hexagonal LiRh$_6$Si$_4$ (P$\bar{6}$m2) was studied in r²SCAN, where its bulk modulus equals 203 GPa.
Within GGA-PBE, α-SiZr is found to have a bulk modulus of 143 GPa.
Within r²SCAN, rhombohedral CuIn$_2$Pd$_3$Zr$_2$ (R3m) is found to have a bulk modulus of 145 GPa.
cubic CdEuLi$_2$ (Fm$\bar{3}$m) was studied in r²SCAN, where its bulk modulus equals 24 GPa.
Within r²SCAN, triclinic B$_2$Ba$_3$MoO$_9$ (P1) is found to have a bulk modulus of 44 GPa.
Within r²SCAN, tetragonal Cd$_2$Y (P4/mmm) is found to have a bulk modulus of 58 GPa.
CInNb$_2$ MAX phase was studied in r²SCAN, where its bulk modulus equals 170 GPa.
Within r²SCAN, trigonal As$_2$BeLiLu (P3m1) is found to have a bulk modulus of 75 GPa.
Within GGA-PBE, Cu3Au-type Ir$_3$Nb is found to have a bulk modulus of 316 GPa.
Within r²SCAN, tetragonal N$_2$ScZr (P4/mmm) is found to have a bulk modulus of 242 GPa.
Within r²SCAN, tetragonal BaCo$_2$Ge$_2$ (I4/mmm) is found to have a bulk modulus of 72 GPa.
cubic P$_4$Th$_3$ (I$\bar{4}$3d) was studied in r²SCAN, where its bulk modulus equals 111 GPa. When P4Th3 (I-43d) is measured, the bulk modulus is 126 GPa.
orthorhombic BaCeF$_6$ (Cmme) was studied in r2SCAN+U, where its bulk modulus equals 47 GPa.
UN2 (Fm-3m) was studied in r²SCAN, where its bulk modulus equals 270 GPa.
Within GGA-PBE, tetragonal IrLaSi (I4$_1$md) is found to have a bulk modulus of 116 GPa.
Within r2SCAN+rVV10, rhombohedral Be$_{11}$C$_4$N$_2$ (R$\bar{3}$m) is found to have a bulk modulus of 197 GPa.
tetragonal BiNi$_3$ (I4/mmm) was studied in r²SCAN, where its bulk modulus equals 51 GPa.
NaC2N3 (C2) was studied in r²SCAN, where its bulk modulus equals 42 GPa.
Within GGA-PBE, orthorhombic CeIn$_3$Rh$_4$ (Cmmm) is found to have a bulk modulus of 136 GPa.
tetragonal Mn$_2$PdRhTe$_2$ (P$\bar{4}$m2) was studied in r²SCAN, where its bulk modulus equals 102 GPa.
EuNi2Si2 (I4/mmm) was studied in GGA-PBE, where its bulk modulus equals 107 GPa.
Within r²SCAN, K2AgAs (Cmcm) is found to have a bulk modulus of 23 GPa.
Within r²SCAN, orthorhombic Au$_2$Bi$_3$Pd (Cmcm) is found to have a bulk modulus of 83 GPa.
hexagonal Nb$_3$S$_6$Sn (P6$_3$22) was studied in GGA-PBE, where its bulk modulus equals 61 GPa.
Within r²SCAN, monoclinic BaN$_3$NpZn (P2$_1$/m) is found to have a bulk modulus of 94 GPa.
Within r²SCAN, monoclinic InAlCm$_2$O$_6$ (P2$_1$/c) is found to have a bulk modulus of 184 GPa.
Within GGA-PBE, NiTbH3 (Cmcm) is found to have a bulk modulus of 99 GPa.
Within r²SCAN, orthorhombic Ge$_2$Rh$_3$V (Pmn2$_1$) is found to have a bulk modulus of 181 GPa.
Within r²SCAN, rock-salt InN is found to have a bulk modulus of 186 GPa. In experiments on it, the bulk modulus is 170 GPa.
Within r2SCAN+rVV10, rhombohedral INSr$_2$ (R$\bar{3}$m) (no spin) is found to have a bulk modulus of 48 GPa.
Within r²SCAN, rhombohedral BaH$_2$O$_{10}$V$_2$Zn$_3$ (R$\bar{3}$m) is found to have a bulk modulus of 102 GPa.
Within GGA-PBE, cubic Mg$_3$Y$_5$ (Im$\bar{3}$m) is found to have a bulk modulus of 40 GPa.